Simulation summary

Cd3 In6 Mg2 [P1̄, no. 2], interstitial nitrogen atom | r2SCAN | N–host binding energy for a single guest atom 0.13 eV | partial atomic volume of a single added N atom 5.9 Å^3 | change in total magnetic moment of the cell on adding one N atom 0.00 Bohr magnetons
O1 S2 Y2 [P2₁/c, no. 14] | r2SCAN | static dielectric constant for point-charge screening 16.6
Zn2(BO3)(OH) [P21], (10-1) surface | DD-RSH-CAM, as a correction to r2SCAN+rVV10 | depth of the valence band maximum below the vacuum level from DD-RSH-CAM 8.20 eV | E_vac − E_CBM (DD-RSH-CAM) 0.60 eV
HfGe [Pnma], interstitial C | r2SCAN | C–host binding energy for a single guest atom -2.05 eV | partial atomic volume of a single added C atom 8.1 Å^3 | change in total magnetic moment of the cell on adding one C atom 0.00 Bohr magnetons
Sc2Pt5Ga [Cmmm], (221) surface | the study of adsorption in HSE06+D4 (starting from r2SCAN's structures) | E_ads of CO (HSE06+D4) -1.64 eV
C2 Hf3 Pb1 [P6₃/mmc, no. 194] | r2SCAN | formation enthalpy -0.9 eV atom⁻¹
Ag1 Br3 Hg1 [Cmc2₁, no. 36] | r2SCAN+D4 | formation enthalpy -0.5 eV atom⁻¹
wurtzite InN [P63mc] | r2SCAN | mass per unit volume 6.86 g/cm³ | cohesive energy per atom 3.69 eV atom⁻¹ [lab value: density 6.88 g/cm³ (hexagonal, 298 K), cohesive energy 3.79 eV per atom (wurtzite)]
SrBiO2(NO3) [Cm], (041) surface | r2SCAN (remark: perhaps lowered by a distortion) | surface energy γ 0.5 J m⁻²
HgZnTe2 [P-4m2] | PBEsol | formation enthalpy -0.3 eV atom⁻¹
ordered Ni₃Sn₀.₅Si₀.₅ [P4/mmm, no. 123] | r2SCAN (remark: the magnetic order is undecided) | maximum on-site magnetic moment 0.13 Bohr magnetons | spontaneous magnetization 0.04 T | magnitude of the spin polarization at the Fermi level 56 % | energy gain of the FM state over the most stable alternative spin configuration 3 meV per magnetic atom
Ga1 N1 O2 Zn2 [P6₃mc, no. 186] | r2SCAN+rVV10 | formation enthalpy -1.3 eV atom⁻¹
C4 W1 Zr3 [Pm3̄m, no. 221] | r2SCAN | formation enthalpy -0.7 eV atom⁻¹
Al2 Si1 Te1 [I4̄2d, no. 122], interstitial hydrogen atom | the study of a defect (r2SCAN, against HSE06's band edges) | formation energy of the defect with the Fermi level at mid-gap, under growth conditions that favour it 1.42 eV
Ba16Zn8OsW7O48 [Fm-3m] | r2SCAN | mass per unit volume 7.69 g/cm³ | decomposition energy (negative if stable) 0 meV per atom | cohesive energy per atom 5.69 eV atom⁻¹
TiCo2B4 [Immm], (112) surface | RPBE (remark: on (112), nearest to Co) | dissociative adsorption barrier of gas-phase H₂ (RPBE) 0.12 eV
C1 Hf3 N2 [Immm, no. 71] | RPBE | Ead of N using RPBE 0.13 eV
Al1 Ti5 Zn2 [I4/mmm, no. 139], (101) surface plane | r2SCAN | surface energy γ 2.0 J m⁻²
Zr2Fe2Ge2C [C2/m] | r2SCAN | mass per unit volume 7.27 g/cm³ | decomposition energy (negative if stable) 45 meV per atom | cohesive energy per atom 5.68 eV atom⁻¹ | DOS(EF) 0.26 per eV per atom
Co8 Ni1 [I4/mmm, no. 139] | r2SCAN | elongation of the Wulff shape 1.007 | equilibrium morphology flatness 1 | average surface energy of the equilibrium crystal shape 2.41 J m⁻² | E_f of a 5 nm nanoparticle 0.216 eV atom⁻¹ | equilibrium crystal shape (ECS) sphericity Ψ 0.94
Lu2Se [P63/mmc], (10-12) surface | r2SCAN | surface energy γ 1.0 J m⁻²
Mg3BN3 [P63/mmc] | PBE0 | V/N 12 Å³ per atom [lab value: volume 12.46 Å³/atom (diffraction)]
Fe1 Nb4 Si1 [P4/mcc, no. 124] | r2SCAN+rVV10 | mass per unit volume 7.85 g/cm³ | decomposition energy (negative if stable) 80 meV per atom | cohesive energy per atom 6.40 eV atom⁻¹ | DOS(EF) 0.90 per eV per atom
Co2 Fe8 Ge1 [P1̄, no. 2] | r2SCAN | formation enthalpy -0.1 eV atom⁻¹